Simulation summary

When ScGa3N4 (space group Pm-3m) (+1.5% biaxial strain in the (110) plane) is calculated with DFT-PBEsol, the mean atomic volume is 10 Å³ per atom.
We ran DFT (LDA) on a 2D form of ZrAsBr (uniaxially strained in-plane by -1.2%, normal to a shortest lattice vector) (remark: doubtful) and found that its ionization potential (IP) is 5.2 eV.
We ran DFT-HSE06 on Rb3ScI6 (space group Fm-3m) and found that its computed bandgap is 3.6 eV.
When Cu6TeSe5 (space group P3m1) (-2% (0001) biaxial strain) is calculated with PET-MAD-S 1.6 (machine-learned potential), the mean atomic volume is 20 Å³ per atom.
We ran GW (G₀W₀@PBE) on Li2AgSb (space group F-43m) and found that its computed bandgap is 0.6 eV.
When TiO2 (Pbcn) is measured, a = 4.531, b = 5.501, c = 4.906 Å (powder, on the paper's own axes). When unstrained TiO2 (srilankite, Pbcn) is measured, the density is 4.37 g/cm³. We ran DFT-PBE on TiO2-II (space group Pbcn) (-0.8% axial strain in the [001] direction) and found that its cell parameter a is 4.597 angstrom, its lattice parameter b is 5.587 angstrom, its lattice constant c is 4.891 angstrom, its crystal density is 4.222 g/cm³, its mean nearest-neighbour distance is 1.878 angstrom and its shortest Ti–neighbor distance in the first coordination shell is 1.878 angstrom.
When GeWO5 (space group I4mm) is calculated with DFT-r2SCAN, the computed minimum vertical band gap is 2.516 eV.
In the lab, unstrained NbCo2 (MgCu2 type, Fd-3m) shows a band gap of 0 eV (a metal, no gap). When NbCo2 (space group Fd-3m) (+1% (111) biaxial strain) is calculated with DFT-PBE, the computed bandgap is 0.0 eV.
When AuIn2Sn2Sb (space group R3m) (-1.2% (0001) biaxial strain) is calculated with DFT-PBEsol, the mean atomic volume is 27 Å³ per atom.
We ran PET-OMat-S (machine-learned potential) on Mg8SnSiGe2 (space group I4/mmm) and found that its formation energy is -0.2 eV atom⁻¹.
When Ti2VMoSi8 (space group C222) (under +2.25% shear between [100] and [001]) is calculated with DFT-PBE, the density of states N(E) averaged over approximately EF ± 0.4 eV is 0.381 states/eV per atom, the E_strained − E_unstrained is 2.722 meV/atom and the σ_shear is 2.818 GPa.
We ran rSCAN on NiAuPd2In2 (space group P3m1) (on the lattice of NiAuCu2In2) and found that its density of states N(E) averaged over approximately EF ± 0.2 eV is 0.381 states/eV per atom.